With AM05, we obtain for monoclinic Si5PC2 (space group Cm) (distant dopant pair) a density of states within about 0.4 eV of the Fermi level of 0.182 states/eV per atom.
Calculations on Cu substituting for Sn in alpha-SnO (space group P4/nmm) (under -0.75% of biaxial strain in the (001) plane, 1 in 16) with vdW-DF-C09 yield a density of states within about 0.4 eV of the Fermi level of 0.139 states/eV per atom, a net spin moment of the cell of 0.000 μB and a largest spin moment on one atom of 0.000 μB.
With DFT-PBEsol, we obtain for a tetragonal PdPb2(101) slab (space group I4/mcm) (8.9-Å-thick slab) a mean distance to the nearest neighbour of 2.831 Å, a distance between the film's outermost nuclei of 7.237 Å and a shortest distance between two atoms of 2.744 Å.
Calculations on the Bi_Se defect in trigonal MgCd2SeTe2 (space group P3m1) (site fraction 1/4) with DFT-HSE06 yield a calculated gap between filled and empty levels of 0.540 eV, a net spin moment of the cell of 1 μB and a largest spin moment on one atom of 0.319 μB.
With DFT (LDA), we obtain for the (010) surface of Ag3O4 (space group P21/c) (4.6 Å film) (remark: doubtful: it includes the strain energy of another functional's geometry) a surface energy of 1.3 J/m².
With DFT-PBE, we obtain for a neutral Co vacancy in Fe4Co3Pd (space group Im-3m) (32-atom cell) (remark: doubtful) a density of states within about 0.4 eV of the Fermi level of 0.898 states/eV per atom and a spin polarisation near the Fermi level of -65.56 %.
With DFT-PBE, we obtain for orthorhombic TaW2CN2 (space group Amm2) a density of states within about 0.2 eV of the Fermi level of 0.333 states/eV per atom, a shear modulus (Hill average) of 234.0 GPa, a Young's modulus (Hill average) of 578.5 GPa, a Poisson's ratio (Hill average) of 0.236, a longitudinal speed of sound in a polycrystal of 6.644 km/s and a transverse speed of sound in a polycrystal of 3.905 km/s.
With PET-MAD-S 1.6 (machine-learned potential), we obtain for trigonal B6P5N (space group P31m) an elastic constant C44 of 149.4 GPa, a highest zone-centre vibration of the computed cell of 866.9 cm⁻¹, a Poisson's ratio (Hill average) of 0.142, a Vickers hardness (empirical estimate) of 26.34 GPa, a longitudinal speed of sound in a polycrystal of 11.72 km/s and a transverse speed of sound in a polycrystal of 7.570 km/s.
With DFT (LDA), we obtain for the Mo_W defect in δ-WN (space group P-6m2) (site fraction 1/18) a density of states within about 0.4 eV of the Fermi level of 0.507 states/eV per atom.
Calculations on a rhombohedral B2NP(11-20) slab (space group R3m) (5.8-Å-thick slab) with revPBE (remark: doubtful: it includes the strain energy of another functional's geometry) yield a surface energy of -0.2 J/m².
Calculations on the Se_Sb defect in tetragonal MgAgSb (space group I-4m2) (biaxial ε∥ = +1.2% on (001), doping level 1/8) with DFT-PBEsol yield a density of states within about 0.4 eV of the Fermi level of 0.183 states/eV per atom.
With DFT-PBEsol, we obtain for GaAl2Sb3 (space group Imm2) a lattice constant a of 4.355 Å, a lattice constant b of 13.05 Å, a lattice constant c of 6.143 Å, a density of 4.652 g/cm³, a mean distance to the nearest neighbour of 2.656 Å and a shortest distance between two atoms of 2.649 Å.
With DFT-PBE, we obtain for an orthorhombic MgSiAs2(010) slab (space group Pna2_1) (4.2-Å-thick slab) a calculated band gap of 1.4 eV. Measurements on bulk MgSiAs2 (I-42d) find a band gap of 1.83 eV.
With DFT-PBEsol, we obtain for the neutral O_i defect in tetragonal TaC (space group I4/mmm) (32-atom supercell at -1.6% equibiaxial strain parallel to (001), C-rich growth conditions) (remark: doubtful: it includes the strain energy of another functional's geometry) a defect formation energy of 2.0 eV.
Calculations on a tetragonal BaYAs(100) slab (space group I4/mmm) (8.9-Å-thick slab) with DFT-PBE yield a work function of 2.1 eV.
With DFT-r2SCAN, we obtain for a tetragonal Ni2MnGa(100) slab (space group I4/mmm) (5.6-Å-thick slab) a net moment of 1.1 μB per atom.
With DFT-PBE, we obtain for rhombohedral ordered Cd0.5Hg0.5S (space group R3m) a volume of 26 Å³ per atom.
Calculations on the Sb_Ge defect (site 3 of 4) in monoclinic ordered PtGe0.5Si0.5 (space group Pm) (Sb doping level: 12.5%) with DFT-PBEsol yield a density of states within about 0.4 eV of the Fermi level of 0.289 states/eV per atom.
With PBE+D3, we obtain for a sheet of 2H epsilon-GaSe (layer number N = 1) an electron affinity of 3.9 eV. Experimentally, GaSe (phase not stated) has an electron affinity of 3.35 eV.
With DFT-PBE, we obtain for the (10-10) surface of CoCu (space group P63/mmc) (4.3 Å film) a density of states within about 0.2 eV of the Fermi level of 0.946 states/eV per atom, a spin polarisation near the Fermi level of -62.80 % and a largest spin moment on one atom of 1.758 μB.
Calculations on monoclinic Hf2TiVSi8 (space group Cm) with PET-MAD-S 1.6 (machine-learned potential) yield a shear modulus (Hill average) of 93.23 GPa and a Young's modulus (Hill average) of 227.6 GPa.
With DFT-PBE, we obtain for hexagonal TiNbInC (space group P-6m2) (remark: without LO-TO splitting) a top optical phonon of 622 cm⁻¹.
Calculations on the neutral Va_Sb defect (site 1 of 3) in rhombohedral BiSb7 (space group R3m) (supercell size: 32 atoms, chemical potential limit: Sb-rich) with PET-MAD-S 1.6 (machine-learned potential) yield a defect formation energy of 1.5 eV.
With DFT-PBEsol, we obtain for monoclinic Sr6Ca3La5 (space group Pm) a density of 3.783 g/cm³, a mean distance to the nearest neighbour of 3.718 Å, a lattice constant a of 6.825 Å, a lattice constant b of 3.835 Å, a lattice constant c of 22.54 Å and a β of the conventional cell of 93.77 °.